Computed values

With MACE-MPA-0 (a learned potential that was trained on PBE), at its own relaxed structure and not DFT's, we obtain for β-Na2S2 in P63/mmc a formation energy of -0.83 eV/atom. Experimentally, it has a formation enthalpy of -398 kJ/mol (powder, 298.15 K, experimental value quoted from the National Bureau of Standards tables).